LDA run on PtNiSi2 (Pmc21), (010) surface, 5.9 Å film finished: calculated electronic band gap = 0.00 eV
PBE run on Al2 Ru1 (I4/mmm), neutral Ru monovacancy, Ru-rich environment, 27 atoms per supercell finished: energy of formation = 2.80 eV
HSEsol run on Al5P4As (R3m), (11-20) surface, 7.9 Å film finished: calculated electronic band gap = 1.99 eV
PBE run on cubic ZrN finished: mean density of states in a window of roughly ±0.4 eV centred on E_F = 0.315 states/eV per atom
PBE+D3(BJ) run on S3 Se1 Sn1 Ti1 (P3m1), neutral Se monovacancy, supercell of 24 atoms (remark: doubtful: the moment doesn't fit the electron count, so bands are partly filled on this k-mesh) finished: net magnetic moment of the simulation cell (spin only) = 1.89 μB, largest single-site spin moment (m_max) = 0.493 μB
r²SCAN run on ordered InSe0.5S0.5 (R3m), 2D sheet, 2-layer (remark: doubtful) finished: conduction band minimum below the vacuum level = 4.38 eV
PBE+D3(BJ) run on Hg3 Se2 Te1 (Imm2), (010) surface, 20.4 Å thick film finished: work function = 5.10 eV
PBE0@PBE run on ordered GeS0.5Se0.5 (P21/m), 2D sheet, 1L finished: calculated E_g^dir = 2.407 eV [measured: bulk GeS0.5Se0.5 (alloy, Pnma): smallest direct gap 1.38 eV (polarised absorption and photoreflectance)]